First-principles data

Ga$_{4}$SnSe$_{7}$ (Pc) by OFR2 → theoretical band gap 1.9 eV [expt.: band gap = 2.55 eV (monoclinic, single crystal)]
niningerite (MgS) by vdW-DF2 → single-crystal elastic constant C33 119 GPa, single-crystal elastic constant C44 56.1 GPa, single-crystal elastic constant C66 56.1 GPa
C40 VSi$_{2}$ by r²SCAN+D4 → lattice parameter a 4.514 Å, c 6.308 Å [expt.: a = 4.562, c = 6.359 Å (hexagonal, CrSi2 type)]
beta-CdTeO$_{3}$ by DFT-r2SCAN → lattice parameter a 7.493 Å, b 14.566 Å, c 11.082 Å [expt.: a = 7.458, b = 14.522, c = 11.046 Å (293 K, diffraction, on the paper's own axes)]
KTaO$_{3}$ (Pm$\bar{3}$m) by r²SCAN0 → single-crystal elastic constant C33 496 GPa, single-crystal elastic constant C44 116 GPa, single-crystal elastic constant C66 116 GPa [expt.: C44 = 109 GPa (cubic, single crystal, 298 K)]
1T-VSe$_{2}$ by BEEF-vdW → magnetic moment per atom 0.3 μB/atom
HgCl$_{2}$ (Pnma) by PET-OMat (a learned potential that was trained on PBE), at its own relaxed structure and not DFT's → enthalpy of formation -0.6 eV per atom [expt.: formation enthalpy = -55 kcal/mol (HgCl2 type, 298 K)]
xenotime YPO$_{4}$ (I4$_{1}$/amd) by revPBE+D3 → enthalpy of formation -3.0 eV per atom
beta-tungsten oxide (W$_{10}$O$_{29}$) by DFT-HSE06 → mean atomic volume 14 Å3/atom [expt.: volume = 13.67 Å³/atom (diffraction)]
chalcopyrite CdSnAs2 (I-42d) by DFT (LDA) → single-crystal elastic constant C33 80.2 GPa, single-crystal elastic constant C44 35.3 GPa, single-crystal elastic constant C66 35.2 GPa
BaZnF$_{4}$ (Cmc2$_{1}$) by r²SCAN+rVV10, Reuss's bound, as under hydrostatic pressure → bulk modulus B$_{0}$ 58 GPa
KBaB$_{5}$O$_{9}$ (P2$_{1}$/c) by revPBE+D3 → lattice parameter a 6.735 Å, b 14.586 Å, c 8.461 Å, unit cell parameter beta 104.69 degrees
MnB$_{4}$ (P2$_{1}$/c) by r²SCANh → mean atomic volume 7 Å3/atom [expt.: MnB4 (C2/m): volume = 7.33 Å³/atom (diffraction)]
GdAg$_{2}$ (I4/mmm) by RPBE → lattice parameter a 3.837 Å, c 9.513 Å [expt.: a = 3.728, c = 9.296 Å (MoSi2 type, X-ray diffraction)]
Nb$_{2}$CAs MAX phase by vdW-DF2 → enthalpy of formation -0.5 eV per atom
B2 FeAl by PET-OMat (a learned potential that was trained on PBE), at its own relaxed structure and not DFT's → enthalpy of formation -0.3 eV per atom [expt.: formation enthalpy = -51.1 kJ/mol, or -0.265 eV/atom (298 K)]
rock-salt SmTe, 4f electrons in the valence by BLYP → spin magnetic moment of Sm 5.83 μB
alpha-LiIO$_{3}$, on the r2SCAN+rVV10 structure by DFT-r2SCAN → high-frequency dielectric constant 3.58 [expt.: electronic permittivity = 3.06 (along c, measured optical dielectric tensor)]
stolzite (PbWO$_{4}$) by HSEsol → single-crystal elastic constant C33 102 GPa, single-crystal elastic constant C44 25.2 GPa, single-crystal elastic constant C66 42.9 GPa
BaFeSi$_{4}$O$_{10}$ (P4/ncc) by revTPSS → spin magnetic moment of Fe 3.34 μB
rhombohedral Sb2Te3 (R-3m), on the r2SCAN+rVV10 structure by DFT-r2SCAN (remark: on the structure from r²SCAN+rVV10) → high-frequency dielectric constant 38.2 [expt.: electronic permittivity = 50 (in the basal plane)]
chalcocyanite (CuSO$_{4}$) by r²SCANh → enthalpy of formation -1.3 eV per atom [expt.: formation enthalpy = -184.36 kcal/mol, or -1.3324 eV/atom (chalcocyanite)]
Cs$_{2}$HfF$_{6}$ (P$\bar{3}$m1) by PBE+D3 → mean atomic volume 20 Å3/atom [expt.: volume = 19.65 Å³/atom (diffraction)]
C54 TiSi$_{2}$ (Fddd) by r²SCAN+D4 → G (polycrystalline average) 125 GPa, polycrystalline Young's modulus E 296 GPa, isotropic Poisson's ratio 0.179, single-crystal elastic constant C11 349 GPa, single-crystal elastic constant C12 23.1 GPa, single-crystal elastic constant C13 88.0 GPa [expt.: shear modulus = 115 GPa, Young's modulus = 278.1 GPa (single crystal, Hill average of Nakamura's measured elastic constants), Poisson's ratio = 0.188 (single crystal, Hill average of Nakamura's measured elastic constants)]
tetragonal CeRu2Si2 (I4/mmm, #139) by HSEsol → single-crystal elastic constant C33 192 GPa, single-crystal elastic constant C44 82.5 GPa, single-crystal elastic constant C66 136 GPa [expt.: C33 = 121.5 GPa (tetragonal ThCr2Si2-type, 300 K, elastic constants reported in earlier work)]
Eu$_{2}$W$_{3}$O$_{12}$ (C2/c) by r²SCAN0 → theoretical band gap 4.8 eV
wolframite-type MgWO$_{4}$ by DFT-HSE06 → mean atomic volume 11 Å3/atom [expt.: volume = 11.00 Å³/atom (diffraction)]
B33 ZrPd by PBE+D3 → enthalpy of formation -0.6 eV per atom [expt.: ZrPd (Cm): formation enthalpy = -122.6 kJ/mol (high-temperature mixing calorimetry at 1400 K)]
B1 RbF by DFT-HSE06 → single-crystal elastic constant C33 53.5 GPa, single-crystal elastic constant C44 10.8 GPa, single-crystal elastic constant C66 10.8 GPa [expt.: C44 = 9.1 GPa (rock salt, single crystal)]
antifluorite Mg$_{2}$Si by vdW-DF3-opt2 → enthalpy of formation -0.2 eV per atom [expt.: formation enthalpy = -67 kJ/mol, or -0.23 eV/atom]
hexagonal Na$_{3}$Sb by HSE06+D3 → lattice parameter a 5.178 Å, c 9.152 Å [expt.: a = 5.36, c = 9.5 Å (α, hexagonal)]
AlB2-type NbB2 (P6/mmm) by PET-OMat (a learned potential that was trained on PBE), at its own relaxed structure and not DFT's → enthalpy of formation -0.7 eV per atom [expt.: formation enthalpy = -60 kcal/mol (298 K)]